crystal & space group & case & functional & result & measured \\
\hline
rock-salt YSb & - & - & r2SCAN meta-GGA & lattice parameter a 6.209 Å; mass density 5.845 g cm⁻³; nearest-neighbor distance averaged over all atoms 3.105 Å; average distance from Sb to its 6 nearest neighbors 3.105 Å & a = 6.165 Å (single crystal, 293 K, single-crystal X-ray diffraction), density 5.97 g/cm³ (cubic) \\
SiSn & P63mc & +1% biaxial strain in the (0001) plane & HSE06 hybrid DFT & lattice parameter a 4.288 Å; c 27.66 Å; mass density 4.427 g cm⁻³; nearest-neighbor distance averaged over all atoms 2.606 Å; distance from tin to the closest atom in its first coordination shell 2.602 Å; longest Sn bond length in the first coordination shell 2.619 Å & - \\
LiYS2 & #141 & ε_biax = +0.8% in the (001) plane & r2SCAN meta-GGA & lattice parameter a 5.473 Å; c 11.12 Å; mass density 3.191 g cm⁻³; nearest-neighbor distance averaged over all atoms 2.723 Å; distance from lithium to the closest atom in its first coordination shell 2.737 Å; longest Li bond length in the first coordination shell 2.839 Å & - \\
In4AlPSb4 & #160 & - & GGA-PBEsol & lattice parameter a 4.467 Å; c 54.81 Å; mass density 5.283 g cm⁻³; nearest-neighbor distance averaged over all atoms 2.691 Å & - \\
wurtz-stannite MgCu2SiS4 & - & ε_biax = -2.4% in the (010) plane & r2SCAN meta-GGA & lattice parameter a 7.363 Å; unit cell dimension b 6.562 Å; c 6.022 Å; mass density 3.513 g cm⁻³; nearest-neighbor distance averaged over all atoms 2.200 Å; distance from sulfur to the closest atom in its first coordination shell 2.126 Å & MgCu2SiS4 (Pmn21): a = 7.563, b = 6.448, c = 6.179 Å (single crystal, single-crystal X-ray diffraction, on the paper's own axes); unstrained MgCu2SiS4 (orthorhombic, Pmn21): density 3.392 g/cm³ (from X-ray cell) \\
MgIn2Se4 & #166 & - & r²SCAN+D3(BJ) & lattice parameter a 4.065 Å; c 39.81 Å; mass density 4.982 g cm⁻³; nearest-neighbor distance averaged over all atoms 2.568 Å & a = 4.03, c = 39.7 Å \\
Hf3N4 & #166 & - & r2SCAN meta-GGA & lattice parameter a 3.395 Å; c 25.24 Å; mass density 11.70 g cm⁻³; nearest-neighbor distance averaged over all atoms 2.129 Å & Hf3N4 (cubic (c-Hf3N4), I-43d): density 13.06 g/cm³ \\
ZrN & #189 & - & r2SCAN meta-GGA & lattice parameter a 5.474 Å; c 3.049 Å; mass density 6.626 g cm⁻³; nearest-neighbor distance averaged over all atoms 2.219 Å & ZrN (cubic, Fm-3m): density 7.35 g/cm³ (theoretical density) \\
In6N3PAs2 & P31m & - & r2SCAN meta-GGA & lattice parameter a 6.713 Å; c 6.491 Å; mass density 5.977 g cm⁻³; nearest-neighbor distance averaged over all atoms 2.290 Å & - \\
GaBAs2 & #160 & at 7.5 GPa & r2SCAN meta-GGA & lattice parameter a 3.603 Å; c 18.06 Å; mass density 5.650 g cm⁻³; nearest-neighbor distance averaged over all atoms 2.136 Å; distance from boron to the closest atom in its first coordination shell 2.035 Å; longest B bond length in the first coordination shell 2.172 Å & - \\
Mg8SeSTe6 & #6 & - & HSE06 hybrid DFT & lattice parameter a 7.233 Å; unit cell dimension b 8.926 Å; c 7.723 Å; mass density 3.567 g cm⁻³; nearest-neighbor distance averaged over all atoms 2.627 Å; lattice angle β of the conventional cell 90.01 deg & - \\
delta-Pd2Al3 & - & ε_biax = -1% in the (11-20) plane & r2SCAN meta-GGA & lattice parameter a 4.188 Å; c 5.123 Å; mass density 6.216 g cm⁻³; nearest-neighbor distance averaged over all atoms 2.511 Å; distance from palladium to the closest atom in its first coordination shell 2.505 Å; longest Pd bond length in the first coordination shell 2.920 Å & unstrained Pd2Al3 (D5_13, P-3m1): a = 4.219, c = 5.161 Å; unstrained Pd2Al3 (P-3m1): density 6.132 g/cm³ (X-ray) \\